DFT results

Compound & Space group & System & expt. & Method & Volume [Å³/atom] \\
\hline
NaLi$_{2}$H$_{3}$ & P$\bar{3}$m1, #164 & - & - & PBE & 10 \\
A-site-ordered perovskite CaCu$_{3}$Ti$_{4}$O$_{12}$ & - & - & volume = 10.09 Å³/atom (diffraction) & PET-OMat-S (machine-learned potential) & 10 \\
Cd$_{8}$Se$_{3}$Te$_{5}$ & Pm, #6 & Pm order with 50% unlike pairs & - & LDA & 31 \\
DyFe4Cd2 & I4/mcm, no. 140 & - & - & PBE & 18 \\